Computed values

L10 ZnPt in P4/mmm, +2% biaxial strain in the (001) plane, other dimensions held | DFT-PBE | density of states within about 0.2 eV of the Fermi energy 0.226 states/eV per atom | average Fermi velocity 10.59 10⁵ m/s | strain-induced change in total energy 12.23 meV/atom | average in-plane stress (tensile positive) 6.716 GPa
cubic Cu₂CdPb in No. 225 | DFT (LDA) | volume per atom 17 Å³ per atom
CdHgZnS3 in P3m1 | DFT-PBEsol | volume per atom 23 Å³ per atom
HfC (hafnium(IV) carbide) in R3m, +2.4% biaxial strain in the (11-20) plane | DFT-PBE | theoretical band gap 0.4 eV
SnHfPb<sub>2</sub>O<sub>6</sub> in Pmm2, -1% biaxial strain in the (010) plane | DFT (r2SCAN) | strain-induced change in total energy 2.639 meV/atom | average in-plane stress (tensile positive) -2.821 GPa
zincblende indium mononitride | GFN1-xTB (tight binding) (remark: without LO-TO splitting) | highest-frequency Γ mode without LO–TO splitting 425 cm-1 [experiment: InN (F-43m): highest zone-centre phonon 457 cm⁻¹ (film, Raman scattering)]
AlB3N4 in R3m, at 3 GPa | DFT-PBE (remark: doubtful) | directional harmonic mean hole mass ⟨1/m<sub>h</sub>*⟩⁻¹ 0.920 m0
BaAl4 in I4/mmm, at 8 GPa | DFT-PBEsol | density of states within about 0.2 eV of the Fermi energy 0.238 states/eV per atom
TiSiO<sub>4</sub> (titanium orthosilicate) in Cmmm | PW91 | directional harmonic mean hole mass ⟨1/m<sub>h</sub>*⟩⁻¹ 1.798 m0
hexagonal diamond elemental silicon, +2.4% uniaxial strain along [1-100] | SCAN | lowest zone-center optical phonon frequency (negative if imaginary) 116.4 cm-1
GeSiCSn in Pmn2<sub>1</sub>, -2% uniaxial strain along [001] | MACE-MPA-0 (machine-learned potential) | strain-induced change in total energy 1.613 meV/atom | uniaxial stress (tension positive) -1.349 GPa
pyrargyrite silver orthothioantimonite, -2.4% biaxial strain in the (0001) plane | HSE06@PBE | theoretical band gap 0.9 eV [experiment: unstrained Ag3SbS3 (R3c): band gap 1.77 eV (single crystal, thermal gap from intrinsic conductivity, conductivity vs temperature)]
TiNbPb<sub>2</sub>O<sub>6</sub> in P4mm | MACE-MPA-0 (machine-learned potential) | single-crystal elastic constant C44 17.98 GPa
Zn<sub>2</sub>MgS<sub>3</sub> in Imm2 | DFT-PBEsol | crystal density 3.423 g/cm3 | average distance from each atom to its closest neighbor 2.340 Å | unit-cell edge length a 3.850 Å | length of lattice vector b 11.58 Å | unit-cell edge length c 5.469 Å | S-site bond length averaged over the 4 nearest neighbours 2.364 Å
H<sub>2</sub>FeO<sub>2</sub>, ultrathin sheet, -0.5% biaxial strain in its plane | r²SCAN+rVV10 | conduction band minimum below the vacuum level 1.1 eV
VHfO<sub>4</sub> in Pc | DFT-PBEsol | enthalpy of formation -3.0 eV per atom